Calculated properties

Task: estimate the r2SCAN meta-GGA result for NaInHfF₆ in P312, trigonal ((101̄0) in-plane biaxial strain of +1%) (remark: doubtful).
Answer: orientationally averaged effective hole mass (harmonic average) 1.866 mₑ

Q: What does r2SCANh give for HfZr3Se12 in Cm (-1.5% uniaxial strain along [010])?
A: The calculated bandgap energy is 1.06 eV.

Task: estimate the r2SCAN0 result for CaIn2SrCl6 in R3.
Answer: calculated bandgap energy 5.57 eV

Task: estimate the r2SCAN+D3(BJ) result for ethenetetracarbonitrile in P2₁/c, monoclinic ((010) in-plane biaxial strain of +0.8%).
Answer: calculated bandgap energy 2.24 eV

Q: What does HSE06 hybrid DFT give for Ir₆Zn₃Al₂Ga in Cmmm, orthorhombic?
A: The formation energy from the elements is -0.68 eV atom⁻¹.

Q: What does GW (G₀W₀@r2SCAN) give for carbon bisulfide in P4₂/mnm, tetragonal (at 6 gigapascals)?
A: The calculated bandgap energy is 3.55 eV.

Task: estimate the HSE06 hybrid DFT result for Rb₂PdH₆ in Fm3̄m, cubic ((001) in-plane biaxial strain of +0.5%) (remark: doubtful).
Answer: electron effective mass m* 0.68 mₑ

Q: What does PET-MAD-S 1.6 (machine-learned potential) give for NbV₂Ge in Ama2, orthorhombic?
A: The bulk modulus B is 152 GPa.

Task: estimate the DFT-LDA result for Pd₄AuIn in C2/m, monoclinic ((001) in-plane biaxial strain of -0.8%).
Answer: density of states N(E) averaged over approximately E_F ± 0.2 eV 0.458 states/eV per atom

Task: estimate the DFT (PBEsol) result for BeAg₂SnSe₄ in I4̄2m, tetragonal ((001) in-plane biaxial strain of +1%).
Answer: density of states N(E) averaged over approximately E_F ± 0.2 eV 0.107 states/eV per atom, total energy per atom referenced to zero strain 0.851 meV/atom and mean in-plane stress σ_∥ (positive = tensile) 0.562 GPa

Task: estimate the SevenNet-0 (machine-learned potential) result for AgGaSO in P1 (P1 order with 60% unlike pairs) (remark: doubtful: a label or description may not fit the structure that was computed).
Answer: volume 17.7 Å³/atom

In experiments on SrAuBi (P63/mmc), the volume is 28.80 Å³/atom (diffraction).
Task: estimate the DFT (PBEsol) result for SrAuBi in P63/mmc.
Answer: volume 29.0 Å³/atom

Task: estimate the PET-OMat-S (machine-learned potential) result for MgCo₂AsP in Fmm2, orthorhombic (Fmm2 atomic arrangement).
Answer: volume 14.1 Å³/atom

Task: estimate the DFT (PBEsol) result for Ta₄Ge₃P in R3̄m, rhombohedral.
Answer: density of states N(E) averaged over approximately E_F ± 0.2 eV 0.374 states/eV per atom

Task: estimate the HSE06 hybrid DFT result for Co4Ag3 in I4/mmm (on the lattice of Ir4Ag3).
Answer: density of states N(E) averaged over approximately E_F ± 0.2 eV 0.248 states/eV per atom, spin polarization around the Fermi energy -6.59 % and largest local spin magnetic moment μ_spin 2.171 μ_B

Task: estimate the r2SCAN meta-GGA result for ScIn₂AlGaN₅ in Cm, monoclinic.
Answer: calculated bandgap energy 1.73 eV